Computed values

GaRh<sub>7</sub> (space group Fm-3m) was studied in r2SCAN, where its formation energy equals -0.18 eV per atom.
N<sub>3</sub>Ta<sub>2</sub>Ti<sub>2</sub> (space group I4/mmm) was studied in vdW-DF-cx (remark: doubtful: it includes the strain energy of another functional's geometry), where its formation energy equals -1.69 eV per atom.
tetragonal K2MgSiTe4 (space group I-4, #82) was studied in r2SCAN, where its formation energy equals -0.85 eV per atom.
Within r2SCAN, Al<sub>2</sub>As<sub>3</sub>Ga<sub>2</sub>P (space group Cm) is found to have a formation energy of -0.56 eV per atom.
Within N12, Al<sub>3</sub>B<sub>2</sub>InSb<sub>6</sub> (space group P3m1) is found to have a formation energy of 0.29 eV per atom.
Within LDA, Al<sub>2</sub>As<sub>4</sub>Ga<sub>2</sub>InP (space group Cm) (remark: doubtful: it includes the strain energy of another functional's geometry) is found to have a formation energy of -0.36 eV per atom.
Within HSE06, CoMn (space group Pm-3m) (remark: doubtful) is found to have a formation energy of -0.02 eV per atom.
Within LDA, Ba5SnS6 (space group C2/m) (remark: doubtful: it includes the strain energy of another functional's geometry) is found to have a formation energy of -1.92 eV per atom.
Experiment gives Al3La (P63/mmc) a formation enthalpy of -176 kJ/mol, or -0.456 eV/atom (powder, direct calorimetry). Within r2SCAN, Al<sub>3</sub>La (space group R-3m) is found to have a formation energy of -0.43 eV per atom.
Within r2SCAN, Ga<sub>5</sub>In<sub>2</sub>P<sub>6</sub>Sb (space group R3m) is found to have a formation energy of -0.39 eV per atom.
Within LDA, Se<sub>3</sub>Y<sub>2</sub> (space group R-3m) is found to have a formation energy of -1.84 eV per atom.
Within PBEsol, IrCuAl2 (space group Cmme) is found to have a formation energy of -0.66 eV per atom.